Compound  Symmetry  System  Method  Remark  Result  experiment
TiO2 (anatase)  -  -2.25% uniaxial strain parallel to [001]  rev-vdW-DF2  without LO-TO splitting  highest Γ-point phonon frequency 629 cm-1  unstrained TiO2 (anatase, I41/amd): highest zone-centre phonon = 639 cm⁻¹ (powder, Raman)
ReMoSe4  Cm  fixed MoReTe4 cell  LDA  -  mean density of states in a window of roughly ±0.2 eV centred on EF 0.479 states/eV per atom  -
NbHfO4  P-4m2  -2.4% uniaxial strain parallel to [110]  PBE  -  mean density of states in a window of roughly ±0.2 eV centred on EF 0.657 states/eV per atom; strain energy per atom 7.120 meV atom⁻¹; uniaxial normal stress (compression negative) -8.449 GPa  -
ordered Hf0.75Zr0.25O2  P-4m2  biaxial ε∥ = -0.75%, (100) plane  PBEsol  -  electron effective mass 0.90 m_0  -
ordered BeHg0.5Zn1.5S3  P3m1  -  r²SCAN  -  electron effective mass 0.31 m_0  -
NbFeBa2O6  P4/mmm  starting from the P4/mmm structure  r²SCAN  not the ground state  theoretical band gap 0.00 eV  -
Ti3SSe5  P3m1  -  rev-vdW-DF2  -  mean density of states in a window of roughly ±0.2 eV centred on EF 0.296 states/eV per atom  -
SiO2  P6222  +2% biaxial strain in the (0001) plane  PBE+D3(BJ)  -  volume per atom 14.0 Å³/atom  unstrained SiO2 (P6222): volume = 13.23 Å³/atom (diffraction)
CoPtSi4  P4/mmm  -  r²SCAN  -  mean density of states in a window of roughly ±0.2 eV centred on EF 0.203 states/eV per atom  -
HfZrO4  P-4m2  +2% uniaxial strain along [110]  GW (G0W0@PBE)  -  theoretical minimum direct band gap 5.797 eV  -
beta-In2Se3  R-3m  -  PBE+D4  doubtful  mean density of states in a window of roughly ±0.2 eV centred on EF 0.102 states/eV per atom  -
Ge2Y2Te5  P-3m1  -1% uniaxial strain parallel to [1-100]  PBE0@PBE  -  theoretical minimum direct band gap 1.892 eV  -
CoRhRuTa  Pmmm  at 7.5 GPa  PBE  -  maximum first-shell Ta–neighbour separation r_max 2.689 angstrom; ΔV/V -2.668 %  -
Co3Pd  R-3m  biaxial ε∥ = -0.75%, (0001) plane  PET-OMat-S (machine-learned potential)  -  strain energy per atom 1.818 meV atom⁻¹; avg. in-plane stress (+ = tension) -3.247 GPa  -
ZrTaNbSi6  P2  -  PET-OMAD-S (machine-learned potential)  -  formation enthalpy -0.62 eV per atom  -
ordered Sc0.5Al0.5N  P4/mmm  at 6 GPa  PBE  -  ΔV/V -2.632 %  -
W2HfN3  P-3m1  at 4 GPa  SCAN  -  mean density of states in a window of roughly ±0.2 eV centred on EF 0.385 states/eV per atom  -
cubic perovskite TiBaO3  -  biaxial ε∥ = -1.2%, (001) plane  PBEsol  -  electron effective mass 0.56 m_0  unstrained TiBaO3 (phase not stated): electron mass = 10 m_e (smallest effective mass, slightly oxygen-deficient)
RuCoGeAl  P4mm  -  revPBE  -  mean density of states in a window of roughly ±0.2 eV centred on EF 0.349 states/eV per atom; Fermi velocity averaged over the Fermi surface 4.282 10⁵ m/s; spin polarization near EF 13.69 %; maximum local spin moment 0.462 μ_B  -
SmLaRh2Pt2  Imm2  -  PBEsol  -  volume per atom 18.4 Å³/atom  -
ordered Ge0.5Si0.5O2  I-4  biaxial ε∥ = +1.5%, (001) plane  PBE  -  static k value 4.5  -
Zn3MgHg2Se6  Cc  -  r²SCAN  doubtful: it includes the strain energy of another functional's geometry  relative energy vs. the P1 ordering with 50% heteroatomic pairs -0.920 meV atom⁻¹  -
Pt2VSe6  C2/m  -  HSE06  -  net spin moment 0.19 μ_B/atom  -
Si5C3Ge2  I-4m2  +1.2% uniaxial strain along [001]  PBE  -  volume per atom 14.2 Å³/atom  -